- As1 B2 N1 (space group Pmn2$_1$, orthorhombic): r2SCAN mean atomic volume 9.6 Å³/atom
- Cd2 La3 Sn2 (space group Immm, orthorhombic): HSE06 mean atomic volume 31.1 Å³/atom
- As1 Bi1 O4 (space group I4$_1$/a, tetragonal), biaxial ε$_∥$ = -1%, (110) plane: LDA mean atomic volume 12.4 Å³/atom; vs measured: unstrained As1 Bi1 O4 (I41/a): volume = 12.58 Å³/atom (diffraction)
- As1 Mo2 P1 (space group Pmc2$_1$, orthorhombic): r2SCAN+SOC mean atomic volume 15.4 Å³/atom
- As1 In1 O8 Sb1 Y1 (space group I$\bar{4}$m2, tetragonal): MACE-MPA-0 (machine-learned potential) mean atomic volume 13.8 Å³/atom
- F3 P1 S1 (space group Pmn2$_1$, orthorhombic): HSE06+D3 (remark: doubtful: two programs disagree under rVV10) mean atomic volume 19.8 Å³/atom
- Bi2Sb2STe5 (space group R3m): rVV10 mean atomic volume 33.4 Å³/atom
- Rb1 Sb1 Zn1 (space group F$\bar{4}$3m, cubic): LDA mean atomic volume 28.5 Å³/atom
- Co2 La1 Si2 Zr1 (space group P$\bar{3}$m1, trigonal): HSE06 mean atomic volume 17.4 Å³/atom
- Cu2 Ga1 In1 Se4 (space group I$\bar{4}$2m, tetragonal): PET-OMat-S (machine-learned potential) mean atomic volume 23.9 Å³/atom
- Mg4RhPd2Au (space group R-3m), +1% uniaxial strain along [0001]: r2SCAN mean atomic volume 15.9 Å³/atom
- Mg3 Ni1 O4 (space group Pm$\bar{3}$m, cubic), [110] axis strained uniaxially by +3%: HSE06 mean atomic volume 9.4 Å³/atom
- Cd1 O6 Zn5 (space group Pmm2, orthorhombic): r2SCAN mean atomic volume 12.4 Å³/atom
- Ag1 Al2 Sr1 Zn1 (space group Imm2, orthorhombic): r2SCAN mean atomic volume 21.5 Å³/atom
- C1 Ge4 Pb1 (space group I$\bar{4}$m2, tetragonal), external pressure of 3 GPa: HISS mean atomic volume 20.0 Å³/atom
- C2 Hf1 Mo1 W1 (space group R3m, rhombohedral): SevenNet-0 (machine-learned potential) mean atomic volume 12.8 Å³/atom